| Crystal | Space group | Functional | Volume [Å³ per atom] | expt. |
|---|---|---|---|---|
| Ag<sub>5</sub>HfMg<sub>4</sub> | P4/mmm | MACE-MPA-0 (machine-learned potential) | 19 | - |
| ordered Hf<sub>2.5</sub>Ti<sub>0.5</sub>Rh<sub>4</sub>In | P2/m | DFT-PBEsol | 17 | - |
| Zn<sub>2</sub>Ni<sub>3</sub>Ti | P-3m1 | MACE-MPA-0 (machine-learned potential) | 12 | - |
| Zn<sub>2</sub>AuPt<sub>3</sub> | P4/mmm | PET-MAD-S 1.6 (machine-learned potential) | 15 | - |
| Te<sub>2</sub>Se | P6<sub>3</sub>mc | r2SCAN+D3(BJ) | 30 | - |
| ordered AuCuAl<sub>0.5</sub>In<sub>1.5</sub>Te<sub>4</sub> | C2 | DFT-PBEsol | 30 | - |
| InNi<sub>2</sub>U<sub>2</sub> | P4/mbm | DFT-PBEsol | 18 | - |
| Bi<sub>3</sub>Pd<sub>2</sub>Sr<sub>2</sub> | C2/m | DFT (r2SCAN) | 28 | - |
| Mg4CeNdSi4 | I4/mmm | SevenNet-0 (machine-learned potential) | 21 | - |
| Al5AsP3Sb | Cm | DFT (r2SCAN) | 23 | - |
| ZnNb<sub>4</sub>C<sub>2</sub>As | Amm2 | MACE-MPA-0 (machine-learned potential) | 15 | - |
| Cs2MgCl4 | I4/mmm | PET-MAD-S 1.6 (machine-learned potential) | 31 | Cs2MgCl4 (Pnma): volume 34.72 Å³/atom (diffraction) |